At the r2SCAN meta-GGA level, ZrPd5Zn4 (P4/mmm) shows an electronic DOS in a window of about ±0.2 eV centered on the Fermi energy of 0.437 states/eV per atom.
According to r2SCAN meta-GGA, triclinic Mo₂ULi₂O₁₀ (P1̄, triclinic) has an a-axis lattice constant of 5.392 Å, a lattice constant b of 5.817 Å and a lattice parameter c of 8.242 Å. Experimentally, it has a = 5.346, b = 5.83, c = 8.265 Å (X-ray diffraction, on the paper's own axes).
According to r²SCAN+D3(BJ), an atomically thin sheet of monoclinic Sn₂V₂S₃Se₅ (Cm, monoclinic) (1L) has a net magnetic moment μ of 0.2 μ_B/atom.
According to DFT (PBEsol), the (10-11) surface of hcp Ru (P63/mmc) (6.1 Å film) has a surface energy of 3.4 J m⁻².
At the optPBE-vdW level, neutral N in an interstitial position (Nᵢ) in hexagonal tricopper germanide (P6₃/mmc, hexagonal) (24 atoms per supercell) shows an electronic DOS in a window of about ±0.4 eV centered on the Fermi energy of 0.304 states/eV per atom.
According to r2SCAN meta-GGA, SrTl2P2 (C2/m) has an a-axis lattice constant of 7.331 Å, a lattice constant b of 4.233 Å, a lattice parameter c of 9.326 Å, a density of 6.639 g/cc, an average nearest-neighbor distance ⟨d_NN⟩ of 2.788 Å and a mean P–neighbor distance (3 nearest neighbors) of 2.711 Å.
At the DFT (PBEsol) level, the monoclinic SnCuBa (110) surface (C2/m, monoclinic) (film 8.3 angstroms in thickness) shows an average nearest-neighbor distance ⟨d_NN⟩ of 2.735 Å, a distance between the top and bottom atomic planes of the slab of 7.114 Å and a shortest interatomic distance of 2.468 Å.
At the rev-vdW-DF2 level, LaScCu4 (P6/mmm) shows a calculated band-gap energy of 0.0 eV.